DFT results

We ran PBE on B2NP (Pmc21) and found that its directional harmonic mean hole mass ⟨1/mh*⟩⁻¹ is 0.311 m0.

When MgZn2O3 (I4/mmm, tetragonal) (-2.25% strain along the [001] axis, no transverse cell relaxation) is calculated with PBEsol (remark: doubtful), the directional harmonic mean hole mass ⟨1/mh*⟩⁻¹ is 1.082 m0 and the uniaxial stress (tension positive) is -7.296 GPa.

When ScYGaN3 (P3m1) (on the lattice of ScInGaN3) is calculated with SCAN, the directional harmonic mean hole mass ⟨1/mh*⟩⁻¹ is 0.642 m0.

When ordered Sn0.5Si0.5O2 (I-4, tetragonal) (-3.6% strain along the [001] axis, no transverse cell relaxation) is calculated with GLLB-SC (remark: doubtful), the directional harmonic mean hole mass ⟨1/mh*⟩⁻¹ is 3.752 m0.

We ran PBEsol on CaZn2As2 (P-3m1) (on the lattice of CaZn2P2) and found that its directional harmonic mean hole mass ⟨1/mh*⟩⁻¹ is 0.159 m0.

We ran GFN1-xTB (tight binding) on cubic BAs (biaxially strained by +1.6% in the (111) plane, cell otherwise fixed) and found that its directional harmonic mean hole mass ⟨1/mh*⟩⁻¹ is 0.203 m0, its strain energy is 8.270 meV/atom and its half-trace of the in-plane stress tensor (compression negative) is 6.089 GPa.

When SiGeO4 (I41md) is calculated with PBE, the directional harmonic mean hole mass ⟨1/mh*⟩⁻¹ is 1.309 m0 and the ΔH_mix relative to GeO2 (P42/mnm) and SiO2 (P42/mnm) is 28.66 meV/atom.

When wurtzite BP (P63mc, hexagonal) (+2.4% (11-20) biaxial strain) is calculated with PBE+rVV10L, the directional harmonic mean hole mass ⟨1/mh*⟩⁻¹ is 0.361 m0, the strain energy is 17.78 meV/atom and the half-trace of the in-plane stress tensor (compression negative) is 9.793 GPa.

When strontiofluorite (SrF2) is calculated with PBEsol (remark: doubtful), the directional harmonic mean hole mass ⟨1/mh*⟩⁻¹ is 2.115 m0.

When B2AlN3 (Imm2, orthorhombic) is calculated with r2SCAN+D4, the directional harmonic mean hole mass ⟨1/mh*⟩⁻¹ is 0.736 m0.

When Al3P2N (Cmc21) is calculated with PBEsol, the directional harmonic mean hole mass ⟨1/mh*⟩⁻¹ is 0.572 m0, the G_Hill is 56.61 GPa, the Young's modulus E in the Hill approximation is 145.8 GPa, the maximum phonon frequency at Γ (simulation cell) is 630.2 cm⁻¹, the ΔH_mix relative to AlN (P63mc) and AlP (P63mc) is 95.31 meV/atom and the ν (Hill average) is 0.288.

When CaMg2Bi2 (P-3m1, trigonal) (pressure: 4 GPa) is calculated with WC, the directional harmonic mean hole mass ⟨1/mh*⟩⁻¹ is 0.138 m0. In the lab, CaMg2Bi2 (P-3m1) at ambient pressure shows a hole mass of 0.46 m_e (single crystal, density-of-states mass from room-temperature Seebeck and Hall data).